Cd4Hg2STe5 [P3m1, No. 156], +2% uniaxial strain parallel to [0001]; DFT-PBE; average volume per atom: 35.1 Å³/atom
SrTi2HfO6 [P4/mmm]; MACE-MPA-0 (machine-learned potential); enthalpy of formation: -2.88 eV per atom
cubic perovskite SrTiO3; DFT-PBEsol (remark: doubtful); lowest Γ-point phonon frequency excluding acoustic modes (imaginary reported as negative): -69.99 cm⁻¹
PdPtGe [Pm, No. 6], biaxial ε∥ = -0.8%, (010) plane; PET-OMAD-S (machine-learned potential); strain energy: 0.456 meV per atom; direction-averaged in-plane stress σip (positive for tension): -0.676 GPa
Pb4Cd4S7Se [Cm], +2.4% uniaxial strain along [001], other dimensions held; DFT-PBEsol; average nearest-neighbor distance: 2.623 Å; shortest Pb nearest-neighbour distance: 2.780 Å; longest Pb–X distance (X = first-shell neighbor): 3.371 Å
InCrO3 [Pna2_1, No. 33]; r2SCAN+rVV10 (remark: doubtful: it includes the strain energy of another functional's geometry); enthalpy of formation: -2.16 eV per atom
wurtzite InSb; r2SCAN+D3(BJ); arithmetic mean of the Voigt and Reuss shear moduli: 22.55 GPa; VRH-averaged elastic modulus E: 58.08 GPa; single-crystal elastic constant C11: 79.16 GPa; single-crystal elastic constant C12: 33.59 GPa; single-crystal elastic constant C13: 23.18 GPa; single-crystal elastic constant C33: 92.03 GPa [measured: InSb (zincblende, F-43m): shear modulus 24.2 GPa (isotropic polycrystal average), Young's modulus 61.9 GPa (isotropic polycrystal average)]
W3Ru8Al [R3m, No. 160]; DFT-PBEsol; average volume per atom: 14.6 Å³/atom
Pb4SSe3 [Pmm2, No. 25], initial structure: Pm; GFN1-xTB (tight binding); average volume per atom: 25.8 Å³/atom
GaAlO3 [Pm-3m]; DFT-PBE; average volume per atom: 9.9 Å³/atom
BaAg2S2 [P-3m1, No. 164]; DFT-r2SCAN; average volume per atom: 24.3 Å³/atom [measured: volume 23.97 Å³/atom (diffraction)]
Li2BiNbO6 [R3, No. 146], +0.5% uniaxial strain parallel to [0001]; DFT (LDA); CBM effective mass: 0.76 m_0
BaPbFeBiO6 [F-43m, No. 216], (111)-layered antiferromagnetic order; DFT-PBEsol; maximum atom-resolved spin moment: 2.476 μB
TiCu [P-6m2, No. 187], under 7.5 GPa; DFT-PBEsol; lattice parameter along the a axis: 2.594 Å; cell length c: 4.471 Å; theoretical density: 7.103 g/cm^3; average nearest-neighbor distance: 2.594 Å [measured: TiCu (amorphous) at ambient pressure: density 6.25 g/cm³]
Ta5SbAs3 [Cm], +1% biaxial strain in the (001) plane; DFT-PBE; calculated band-gap energy: 0.00 eV
ScPb2NbO6 [Pmm2, No. 25], biaxial ε∥ = -4.5%, (010) plane; DFT-PBE; lattice parameter along the a axis: 3.826 Å; lattice parameter b: 8.354 Å; cell length c: 4.283 Å; theoretical density: 7.864 g/cm^3; average nearest-neighbor distance: 2.031 Å; shortest Sc nearest-neighbour distance: 1.959 Å